First-principles data

* monoclinic Li3AgH4Se4 [P2]: HSE06 hybrid DFT average nearest-neighbor distance for selenium atoms 1.466 Å
* orthorhombic CuInSeS [I212121], superlattice, 1/1 stacking: HSE06 hybrid DFT calculated E_gap 1.01 eV; vs experiment: CuInSeS (alloy, I-42d): band gap = 1.2 eV
* cubic Sr2CuBi [Fm-3m]: HSE06 hybrid DFT calculated E_gap 0.25 eV
* NaLiPbGeBr3Cl3 [R3], 1 + 1 superlattice: r2SCAN0 calculated E_gap 5.15 eV
* CaTlSCl, 2D sheet, bilayer, 0° twist, Tl atop Cl: r2SCAN+rVV10 bilayer binding energy 0.110 J/m²
* tetragonal BaMg2AuCd [I4mm]: DFT-LDA (remark: doubtful: it includes the strain energy of another functional's geometry) ΔHf -0.41 eV per atom
* hexagonal Mo4AlRuN2 [P-6m2], superlattice, 1/1 stacking: PET-MAD-S 1.6 (machine-learned potential) ΔHf -0.29 eV per atom
* cubic TaCo [Pm-3m]: MS-PBEl (remark: not the ground state) calculated E_gap 0.00 eV